First-principles data

Q: What does HSE give for GaOsNbMg (F-43m)?
A: The computed Eg^dir is 1.404 eV.

Q: What does r²SCAN give for the (110) surface of SrSbS2I (P21/m) (4.2 Å film)?
A: The computed Eg^dir is 2.532 eV.

Q: What does HISS give for the (11-20) surface of Al4PAsSb2 (P3m1) (6.2 Å film)?
A: The computed Eg^dir is 1.508 eV.

Q: What does LDA give for SiSTe (P21/c)?
A: The computed Eg^dir is 1.964 eV.

Task: estimate the HISS result for the (110) surface of BiNa2Rb (Fm-3m) (16.9 Å film).
Answer: computed Eg^dir 0.502 eV

Task: estimate the HISS result for the (110) surface of WMgCa2N4 (Pmn21) (9.5 Å film).
Answer: computed Eg^dir 3.306 eV

Task: estimate the r²SCAN+SOC result for the (010) surface of KZrSe2F (P21/m) (5.7 Å film).
Answer: computed Eg^dir 0.998 eV

Q: What does LDA give for a two-dimensional crystal of Pt3Se4Te2 (Cm) (1 layer)?
A: The computed Eg^dir is 1.045 eV.

Task: estimate the HISS+SOC result for the (001) surface of RuSeTe (P21/c) (12.3 Å film).
Answer: computed Eg^dir 1.874 eV

Experimentally, bulk Sc2Se3 (Fddd) has a band gap of 2.13 eV.
Q: What does HSE03 give for the (010) surface of Sc2Se3 (P21/m) (9.5 Å film)?
A: The computed Eg^dir is 1.998 eV.

Q: What does HSE give for the (110) surface of SnHfS3Se (Imm2) (15.6 Å film)?
A: The computed Eg^dir is 1.456 eV.

Task: estimate the HISS result for the (010) surface of AlGa3SeTe5 (Cm) (6.2 Å film).
Answer: computed Eg^dir 2.208 eV

Task: estimate the HISS result for the (110) surface of Bi2Ni2HfMg (I-42d) (4.4 Å film).
Answer: computed Eg^dir 0.573 eV

Q: What does HSE give for the (11-20) surface of Ga2In2PSb3 (P3m1) (4.3 Å film)?
A: The computed Eg^dir is 2.086 eV.

Q: What does HSE give for CdNaAs (F-43m)?
A: The computed Eg^dir is 0.245 eV.

Task: estimate the HSE result for the (100) surface of Al4GaAs2Sb3 (I-4m2) (8.4 Å film).
Answer: computed Eg^dir 1.495 eV

Q: What does HSE give for the (001) surface of GeSi4 (I41/amd) (13.7 Å film, hydrogen-capped)?
A: The computed Eg^dir is 1.525 eV.

Task: estimate the GW (G0W0 from r²SCAN) result for the (100) surface of KNa2P (Pmmn) (9.8 Å film).
Answer: computed Eg^dir 1.335 eV

Task: estimate the HSEsol result for ZnLiKTe2 (I-4m2).
Answer: computed Eg^dir 2.368 eV

Q: What does HSE give for the (11-20) surface of Rb2YScS4 (P-3m1) (7.8 Å film)?
A: The computed Eg^dir is 3.307 eV.

Q: What does HSE give for the (100) surface of Al2GaIn3N6 (C2) (5.0 Å film)?
A: The computed Eg^dir is 1.756 eV.

Q: What does HSEsol give for a (11-20) film of Cs2KI3 (about 10 Å thick ({110} on the underlying cubic axes))?
A: The computed Eg^dir is 4.485 eV.

Q: What does HSE give for the (100) surface of ZnHg2Cd2Se5 (I-4m2) (6.4 Å film)?
A: The computed Eg^dir is 1.600 eV.

Q: What does HSE12 give for a sheet of Mg2SeI2 (R-3m) (2 layers)?
A: The computed Eg^dir is 4.275 eV.

When bulk SiP (Cmc21) is measured, the band gap is 1.71 eV.
Task: estimate the r²SCAN+D3(BJ) result for a two-dimensional crystal of silicon phosphide (SiP) (R3m) (4 layers).
Answer: computed Eg^dir 2.010 eV

Task: estimate the HSE06+D3 result for a two-dimensional crystal of silicon diselenide (SiSe2) (P-4m2) (3 layers).
Answer: computed Eg^dir 2.201 eV and harmonic average of the effective mass of holes over crystal directions 0.502 m_0

Measurements on CdLi2SiS4 (orthorhombic, Pmn21) find a band gap of 3.76 eV.
Task: estimate the HISS result for CdLi2SiS4 (I-4).
Answer: computed Eg^dir 5.021 eV

Task: estimate the SG4 result for the (101) surface of NiRb2Br4Cl2 (I4/mmm) (11.6 Å film).
Answer: computed Eg^dir 0.238 eV

Q: What does HSE give for the (110) surface of laurionite-type SrHOI (9.2 Å film)?
A: The computed Eg^dir is 4.447 eV.

Task: estimate the HSE result for a sheet of HPbOI (C2/m) (3 layers).
Answer: computed Eg^dir 2.947 eV

Q: What does HISS give for a two-dimensional crystal of ZrIn2I6 (R-3) (2 layers)?
A: The computed Eg^dir is 2.275 eV.

Q: What does LDA give for the (001) surface of thallium(I) carbonate (Tl2CO3) (C2/m) (19.2 Å film)?
A: The computed Eg^dir is 2.789 eV.